{"compound": "triclinic Tl₄SnSe₃S", "space_group": "P1̄, No. 2", "method": "r²SCAN+rVV10", "average volume per atom [Å³ per atom]": 30.6}
{"compound": "monoclinic Li₃AlS₃", "space_group": "P2₁, No. 4", "method": "r²SCAN+rVV10", "computed bandgap energy [eV]": 4.42}
{"compound": "ilmenite-type NaMnCl₃", "method": "DFT-PBE", "average volume per atom [Å³ per atom]": 24.0, "experiment": "volume = 23.36 Å³/atom (diffraction)"}
{"compound": "triclinic KAlSi₂S₆", "space_group": "P1, No. 1", "method": "DFT (r2SCAN)", "density ρ [g/cm3]": 2.25, "formation energy with respect to competing phases [meV atom⁻¹]": -20, "cohesive energy [eV atom⁻¹]": 4.23}
{"compound": "cubic Ti₃Pt₄Sb₄", "space_group": "P4̄3m, No. 215", "method": "hybrid DFT (HSE06)", "computed bandgap energy [eV]": 1.30}
{"compound": "orthorhombic ordered Hg₀.₅Cd₀.₅F₂", "space_group": "Pmc2₁, No. 26", "method": "hybrid DFT (HSE06)", "computed E_g^dir [eV]": 3.54}
{"compound": "rhombohedral Cs₄Ge₃Br₁₂", "space_group": "R3̄m, No. 166", "method": "r²SCAN+rVV10", "computed bandgap energy [eV]": 0.69}
{"compound": "SnSe", "space_group": "P41212", "method": "DFT (r2SCAN)", "average volume per atom [Å³ per atom]": 27.7, "experiment": "SnSe (Fm-3m): volume = 27.27 Å³/atom (diffraction)"}
{"compound": "hexagonal Ta₅Ge₃B", "space_group": "P6₃/mcm, No. 193", "method": "DFT (r2SCAN)", "net magnetization [μB per atom]": 0.00}
{"compound": "hexagonal TiTe₂", "space_group": "P6₃/mmc, No. 194", "system": "spin-paired calculation", "method": "r²SCAN+rVV10", "average volume per atom [Å³ per atom]": 27.4, "experiment": "TiTe2 (P-3m1): volume = 26.76 Å³/atom (diffraction)"}
{"compound": "orthorhombic Na₂MgCl₄", "space_group": "Pbam, No. 55", "method": "r²SCAN+rVV10", "average volume per atom [Å³ per atom]": 21.7}
{"compound": "orthorhombic PtAu₈In", "space_group": "Cmmm, No. 65", "method": "DFT (r2SCAN)", "E_form [eV atom⁻¹]": -0.09}
{"compound": "rhombohedral V₅Al₂C₃", "space_group": "R3̄m, No. 166", "method": "DFT (r2SCAN)", "bulk modulus B [GPa]": 200}
{"compound": "K3Fe4S6", "space_group": "Fmm2", "method": "DFT (r2SCAN)", "highest magnetic moment on any atom [Bohr magnetons]": 3.24, "saturation magnetisation μ_0M_s [T]": 0.04, "ferromagnetic stabilization energy relative to the lowest competing magnetic order [meV per magnetic atom]": -209}
{"compound": "triclinic NbVF₆", "space_group": "P1̄, No. 2", "method": "DFT (r2SCAN)", "net magnetization [μB per atom]": 0.50}
{"compound": "tetragonal Ba₂Zn₂Pt₂F₃", "space_group": "P4/nmm, No. 129", "method": "DFT (r2SCAN)", "bulk modulus B [GPa]": 69}
{"compound": "BaBeSe2", "space_group": "C2/c", "method": "DFT-PBE", "E_form [eV atom⁻¹]": -1.37}
{"compound": "elpasolite Cs₂NaScF₆", "space_group": "Fm3̄m, No. 225", "method": "DFT (r2SCAN)", "volumetric elastic modulus [GPa]": 41, "elastic shear modulus [GPa]": 22, "Young's modulus (Y) [GPa]": 55}
{"compound": "tetragonal Be(N₃)₂", "space_group": "I4̄2d, No. 122", "method": "DFT (r2SCAN)", "average volume per atom [Å³ per atom]": 27.7}
{"compound": "orthorhombic LiPaO₃", "space_group": "Pnma, No. 62", "method": "DFT (r2SCAN)", "elastic shear modulus [GPa]": 76, "Young's modulus (Y) [GPa]": 191}
{"compound": "orthorhombic BeIF", "space_group": "C222₁, No. 20", "method": "HSE06+D3", "net magnetization [μB per atom]": 0.00}
{"compound": "orthorhombic NaOH", "space_group": "P2₁2₁2₁, No. 19", "method": "DFT-PBE", "elastic shear modulus [GPa]": 10, "Young's modulus (Y) [GPa]": 26}
{"compound": "monoclinic Cd₂As₃I", "space_group": "C2/c, No. 15", "method": "r²SCAN+D4", "net magnetization [μB per atom]": 0.00}
{"compound": "tetragonal La₂MnO₂Cl₄", "space_group": "P4̄m2, No. 115", "method": "r²SCAN+rVV10", "density ρ [g/cm3]": 4.43, "formation energy with respect to competing phases [meV atom⁻¹]": 52, "cohesive energy [eV atom⁻¹]": 5.43}
{"compound": "cubic AgAl₅S₈", "space_group": "F4̄3m, No. 216", "method": "DFT-PBEsol", "average volume per atom [Å³ per atom]": 18.2}
{"compound": "orthorhombic TlVCl₃", "space_group": "Pnma, No. 62", "method": "r²SCAN+rVV10", "highest magnetic moment on any atom [Bohr magnetons]": 2.35, "saturation magnetisation μ_0M_s [T]": 0.00, "ferromagnetic stabilization energy relative to the lowest competing magnetic order [meV per magnetic atom]": -155}
{"compound": "orthorhombic TlCaZrF₇", "space_group": "Cmcm, No. 63", "method": "hybrid DFT (HSE06)", "computed E_g^dir [eV]": 6.78}
{"compound": "orthorhombic CaY₂ThTe₆", "space_group": "Pmc2₁, No. 26", "method": "hybrid DFT (HSE06)", "computed E_g^dir [eV]": 0.81}
{"compound": "tetragonal BaMg₄GeAs₂", "space_group": "P4/mmm, No. 123", "method": "r²SCAN+rVV10", "E_form [eV atom⁻¹]": -0.82}
{"compound": "orthorhombic TlFeO₂", "space_group": "Ima2, No. 46", "system": "double counting: following, kelvin: 600", "method": "PBEsol+DMFT at 600 K", "proportion of states on the magnetic ions at the poorer edge of the DMFT band gap, defined as 0 if the gap is absent or set by a broad band [%]": 8}
{"compound": "cubic GeF₂", "space_group": "Fm3̄m, No. 225", "method": "DFT-PBE", "average volume per atom [Å³ per atom]": 14.2, "experiment": "GeF2 (P212121): volume = 16.73 Å³/atom (diffraction)"}
{"compound": "Cu7Al7Cr6Se20", "space_group": "C2", "method": "HSE06+D3", "computed E_g^dir [eV]": 0.84, "density ρ [g/cm3]": 4.84}